Calculations on ordered BaMnSn₀.₇₅Ge₀.₂₅ (I4mm, #107) with DFT-r2SCAN (remark: not the ground state) yield a mean atomic volume of 30.7 A^3/atom. With DFT-r2SCAN, we obtain for ordered Cd₀.₂Hg₀.₄Zn₀.₄Te (Imm2, #44) a mean atomic volume of 32.6 A^3/atom. Calculations on ordered Cd₀.₇₅Zn₀.₂₅Pt (I4/mmm, #139) with DFT-HSE06 yield a mean atomic volume of 16.4 A^3/atom. With SevenNet-l3i5 (machine-learned potential), we obtain for Li2SnGeSe2S2 (Cm) a mean atomic volume of 24.0 A^3/atom. Calculations on Mg₂PbSiAs₄ (I4̄, #82) with PET-OMat-S (machine-learned potential) yield a mean atomic volume of 27.0 A^3/atom. Calculations on N2S3O2 (C2/c) with HSE06+D3(BJ) yield a mean atomic volume of 17.3 A^3/atom. With vdW-DF3-opt1, we obtain for NaPd₂ (Fd3̄m, #227) a mean atomic volume of 17.6 A^3/atom. With DFT-PBEsol, we obtain for Si5C2Ge3 (R3m) (at 8 GPa) a mean atomic volume of 15.2 A^3/atom. With DFT-r2SCAN, we obtain for In3Al3P2Sb4 (P3m1) a mean atomic volume of 29.1 A^3/atom. Calculations on Si₄C₃Ge (I4̄2m, #121) (uniaxially strained by -0.8% along [001]) with PET-OMAD-S (machine-learned potential) yield a mean atomic volume of 12.5 A^3/atom. Calculations on CuInS2 (P3m1) with SOGGA yield a mean atomic volume of 18.6 A^3/atom. Experimentally, CuInS2 (I-42d) has a volume of 21.04 Å³/atom (diffraction). With DFT-HSE06, we obtain for ordered Cd₂Sn₀.₅Ge₀.₅O₄ (C2/m, #12) ((010) plane strained biaxially by +0.5%) a mean atomic volume of 13.4 A^3/atom. With vdW-DF-cx, we obtain for Ag₂CuIn (P4/mmm, #123) a mean atomic volume of 17.0 A^3/atom. With DFT-HSE06, we obtain for ZrCu₂Ni₂Ga (Imm2, #44) a mean atomic volume of 13.4 A^3/atom. With DFT-r2SCAN, we obtain for ZnY₂O₄ (Fd3̄m, #227) a mean atomic volume of 14.2 A^3/atom. With PET-OMAD-S+D3(BJ) (machine-learned potential), we obtain for KLaIn₂I₆ (R3, #146) (remark: doubtful: it relaxed to a cell whose proportions differ from the given one's by over 8%) a mean atomic volume of 41.5 A^3/atom.